When YZr3N4 [R-3m] is calculated with r2SCAN, the shear modulus is 154 GPa and the Young's modulus is 381 GPa. We ran r2SCAN on SrGa2O4 [Pnma, orthorhombic] and found that its shear modulus is 89 GPa and its Young's modulus is 228 GPa. When the (010) surface plane of ScGe [Cmcm, orthorhombic] is calculated with r2SCAN, the work function is 2.78 eV. We ran r2SCAN on the (001) surface of ScZr4N5 [I4/m] (remark: on (001), O next to Zr, H to N and Zr) and found that its barrier to splitting adsorbed H2O in r2SCAN is 0.15 eV and its transition-state energy for splitting H2O in r2SCAN is -0.482 eV. When La12Ni23Rh36Ga [P-6m2, hexagonal] is calculated with r2SCAN, the formation energy is -0.38 eV per atom. We ran r²SCAN+rVV10 on LiCuSe2 [P21/c, monoclinic] and found that its magnetic moment is 0.00 μB per atom. We ran r²SCAN+rVV10 on the (0001) surface of LaNiI [P-3m1] and found that its semilocal electron affinity is 4.51 eV and its semilocal ionisation energy is 4.67 eV. We ran r2SCAN on the (101) surface plane of HfZr5C5 [C2/m, monoclinic] and found that its work function is 3.52 eV. We ran r2SCAN on VMo12Si23 [P1] and found that its density is 6.36 g/cm³, its energy above competing phases is 68 meV/atom, its cohesive energy is 5.40 eV/atom and its states at Fermi level is 0.11 per eV per atom. We ran r2SCAN on NbSi [Pnma, orthorhombic] and found that its shear modulus is 103 GPa and its Young's modulus is 262 GPa. When Mn3Ga2O8 [C2/m, monoclinic] is calculated with HSE06, the computed least direct gap is 3.07 eV. We ran r2SCAN on Y3Cu9Al2 [Immm, orthorhombic] and found that its density is 6.64 g/cm³, its energy above competing phases is 42 meV/atom, its cohesive energy is 4.18 eV/atom and its states at Fermi level is 0.47 per eV per atom. We ran r2SCAN on K3Ag3As2 [R-3m, rhombohedral] and found that its electronic permittivity by r2SCAN is 7.50. When MoP [P-6m2] is calculated with r²SCAN+rVV10, the density is 7.35 g/cm³, the cohesive energy is 5.50 eV/atom and the states at Fermi level is 0.364 per eV per atom. Experiment gives MoP (P-6m2) a density of 7.34 g/cm³ (hexagonal, 298 K). We ran derived from HSE06, and from the study of doping limits (r²SCAN+rVV10, against HSE06's band edges) on LiBaP [P63/mmc, hexagonal] and found that its span between the two doping limits is 2.15 eV. When interstitial Al in Sr2Al2O5 [Ima2] is calculated with the study of a defect (r²SCAN, against HSE06's band edges), the defect's formation energy in mid-gap, under the growth that favours it is 1.42 eV and the interstitial's formation energy in mid-gap, from its element is 0.52 eV. We ran r2SCAN on MoSi2-type FeAl2 [I4/mmm, tetragonal] and found that its energy of the cheapest swap of two unlike atoms is 1.98 eV. We ran r2SCAN on orthorhombic MgB12C2 and found that its shear modulus is 227 GPa and its Young's modulus is 514 GPa. We ran HSE06+D3 on CdZn4O5 [I-4m2] and found that its formation energy is -1.41 eV per atom. We ran HSE06 on CuInS2 [Pna21] and found that its formation energy is -0.63 eV per atom. In experiments on CuInS2 (I-42d), the formation enthalpy is -221.7 kJ/mol. We ran r2SCAN on Vac_O× in tetragonal scheelite BiVO4 and found that its change of the net moment by a vacancy is 2 μB. When Y4AlSe2 [I4/mmm, tetragonal] is calculated with r2SCAN, the largest atomic moment is 0.21 μB, the magnetisation is 0.00 T, the size of the spin polarisation at Fermi level is 0.00 % and the lead of parallel spins over the best other order is -30 meV per magnetic atom. When epsilon-Ag3Sn [Pmmn] is calculated with r²SCAN+rVV10, the magnetic moment is 0.00 μB per atom. When the (11-20) surface plane of HgGaSbTe [R3m, rhombohedral] is calculated with HSE06, as a correction to r²SCAN+rVV10, the ionisation energy by HSE06 is 4.82 eV and the electron affinity by HSE06 at the most stable face is 4.39 eV.